Computed values

1. Ti2Mo3Al5 (space group C2/m): DFT-r2SCAN volume per atom 15 Å^3/atom
2. spinel Mn$_3$NiLi$_2$O$_8$: r2SCAN+U volume per atom 10 Å^3/atom
3. MgCuZn3 (space group Fm-3m): DFT-r2SCAN volume per atom 15 Å^3/atom
4. Sc$_3$Ge$_2$ (scandium germanide) (space group I4/mcm): DFT-r2SCAN volume per atom 20 Å^3/atom
5. BiSc$_2$O$_5$ (bismuth scandium oxide) (space group P1): r2SCAN+rVV10 volume per atom 13 Å^3/atom
6. Zr$_2$Cr$_3$Si$_5$ (zirconium chromium silicide) (space group Fmmm): DFT-r2SCAN volume per atom 15 Å^3/atom
7. Cr$_2$CuAs$_2$ (chromium copper arsenide) (space group P2$_1$/m): r2SCAN+rVV10 volume per atom 15 Å^3/atom
8. KTlBiF$_6$ (potassium thallium bismuth fluoride) (space group P31c): DFT-r2SCAN volume per atom 16 Å^3/atom
9. Y$_2$Mg$_3$C$_3$ (yttrium magnesium carbide) (space group P2$_1$/m), nonmagnetic calculation: DFT-r2SCAN volume per atom 18 Å^3/atom
10. AsTeCl (space group P3c1): r2SCAN+rVV10 volume per atom 28 Å^3/atom
11. VCu2Bi (space group Pmm2): r2SCAN+rVV10 volume per atom 17 Å^3/atom
12. intermetallic HfMnSn$_2$ (space group P$\bar{3}$m1): DFT-r2SCAN volume per atom 23 Å^3/atom
13. RuSi$_2$O$_7$ (space group I4/m): r2SCAN+rVV10 volume per atom 14 Å^3/atom
14. Y$_3$Pt$_4$Ge$_4$ (yttrium platinum germanide) (space group Immm): DFT-r2SCAN volume per atom 19 Å^3/atom
15. intermetallic IrCu$_2$Ag (space group P4mm): DFT-r2SCAN volume per atom 14 Å^3/atom
16. Nb$_4$VN$_6$ (niobium vanadium nitride) (space group P$\bar{3}$1m): DFT-r2SCAN volume per atom 11 Å^3/atom
17. TiIrF$_5$ (titanium iridium fluoride) (space group P4/m): r2SCAN+U volume per atom 18 Å^3/atom
18. MnTiTe$_2$ (manganese titanium telluride) (space group Pnnm): r2SCAN+rVV10 volume per atom 24 Å^3/atom
19. Al2Ge3N4 (space group Cmc21): DFT-r2SCAN volume per atom 13 Å^3/atom
20. intermetallic ScZrFe$_3$Ru (space group R3m): DFT-PBEsol volume per atom 14 Å^3/atom
21. Ca$_3$ScAlSb$_4$ (calcium scandium aluminum antimonide) (space group Cc): DFT-r2SCAN volume per atom 29 Å^3/atom
22. Zr2PNO5F6 (space group I41md): DFT-r2SCAN volume per atom 23 Å^3/atom
23. CuRuO$_3$ (copper ruthenium oxide) (space group P2/m): DFT-r2SCAN volume per atom 11 Å^3/atom
24. Mn$_2$VO$_6$ (manganese vanadium oxide) (space group P4$_2$/mnm): r2SCAN+U volume per atom 10 Å^3/atom
25. GeSe (space group P2$_1$3): DFT-r2SCAN volume per atom 25 Å^3/atom; vs measured: GeSe (Pnma): volume = 22.57 Å³/atom (diffraction)
26. SrSc2SiO6 (space group P-1): DFT-r2SCAN volume per atom 13 Å^3/atom
27. Ba1 K1 La1 O9 Re1 Ti2 (space group P4mm): r2SCAN+U volume per atom 12 Å^3/atom
28. BiGaTiS$_5$ (bismuth gallium titanium sulfide) (space group P$\bar{1}$): r2SCAN+rVV10 volume per atom 22 Å^3/atom
29. Mn$_3$RuSi (manganese ruthenium silicide) (space group R3m): DFT-r2SCAN volume per atom 13 Å^3/atom
30. GeSbAsSe$_5$ (space group P$\bar{1}$): r2SCAN+rVV10 volume per atom 27 Å^3/atom
31. BiFe$_3$O$_6$ (bismuth iron oxide) (space group Pc): r2SCAN+U+rVV10 volume per atom 11 Å^3/atom
32. Au$_2$RuO$_6$ (gold ruthenium oxide) (space group P2$_1$/m): DFT-r2SCAN volume per atom 16 Å^3/atom